DFT results

HSE06 hybrid DFT predicts that hexagonal Sr2Ag2PSb [P-6m2, hexagonal] (remark: doubtful) has a computed electronic band gap of 0.28 eV.

mTASK gives tetragonal CsRbPdH4 [I-4m2, tetragonal] a computed electronic band gap of 4.84 eV.

r2SCAN meta-GGA predicts that Pd6Co [C2/m] has a computed electronic band gap of 0.00 eV.

HSE06 hybrid DFT predicts that trigonal WSTe [P3m1, trigonal] has a computed electronic band gap of 0.00 eV.

r2SCAN meta-GGA gives Mg2SnS4 [I-42m] (+3.6% biaxial strain in the (100) plane) a computed electronic band gap of 2.87 eV. Experiment gives unstrained Mg2SnS4 (orthorhombic, Pnma) a band gap of 2.05 eV (approximate).

PBE0@PBE predicts that BaSrZr2O6 [P4/mmm] (remark: doubtful: the cells may differ in a second way, such as a distortion that only some of them made, so their differences needn't come from the stated change) has a computed electronic band gap of 5.84 eV.

DD-r2SCANH gives triclinic InPS2Se2 [P1, triclinic] a computed electronic band gap of 3.17 eV.

HSE06 hybrid DFT predicts that tetragonal SrCuMnGe2 [I-4m2, tetragonal] has a computed electronic band gap of 0.00 eV.

HSE06 hybrid DFT gives orthorhombic TiNbRh6Tl4 [Cmmm, orthorhombic] a computed electronic band gap of 0.00 eV.

DFT-LDA gives tetragonal MgZnSe2 [P4/mmm, tetragonal] a computed electronic band gap of 0.00 eV.

PBEsol+DMFT gives tetragonal Ca2NiO3F [P4/nmm, tetragonal] (cell parameters taken from Sr2NiO3F) a computed electronic band gap of 0.00 eV.

vdW-DF-C09 predicts that rhombohedral PtTe [R-3m, rhombohedral] ([11-20]–[1-100] shear strain: +2.25%) has a computed electronic band gap of 0.00 eV. Experimentally, unstrained PtTe (R-3m) has a band gap of 0 eV (a metal, no gap).

LAK gives tetragonal TiAgSi2 [P4/nmm, tetragonal] a computed electronic band gap of 0.00 eV.

rev-vdW-DF2 gives Si2H2Cl4 [P21/c] a computed electronic band gap of 4.58 eV.

SCAN gives trigonal Ti2Ni3Si4 [P-3m1, trigonal] a computed electronic band gap of 0.00 eV.

DFT (PBEsol) predicts that orthorhombic indium tantalate (InTaO4) [Cmc2_1, orthorhombic] has a computed electronic band gap of 2.27 eV.

r2SCAN meta-GGA gives rhombohedral LuSbO3 [R3m, rhombohedral] a computed electronic band gap of 3.87 eV.

HSE06 hybrid DFT gives hexagonal BaSrNH [P6_3mc, hexagonal] (cell parameters taken from BaCaNH) a computed electronic band gap of 2.22 eV.

HISS predicts that CaInSn [P63/mmc] (at 1.5 GPa) has a computed electronic band gap of 0.00 eV.

v2-sregTM predicts that Ni6ZnCd [P-6m2] has a computed electronic band gap of 0.00 eV.

r2SCAN meta-GGA gives tetragonal IrNi [I4_1/amd, tetragonal] a computed electronic band gap of 0.00 eV.

r2SCAN meta-GGA predicts that trigonal Co2AsO6 [P-31m, trigonal] has a computed electronic band gap of 0.00 eV.

DFT (PBEsol) gives trigonal W2MoO6 [P-31m, trigonal] a computed electronic band gap of 0.00 eV.

r2SCAN+D3(BJ) predicts that beta1-Cu3Al [Fm-3m, cubic] ((110)-plane biaxial strain: +1.5%, cell clamped out of plane) has a computed electronic band gap of 0.00 eV.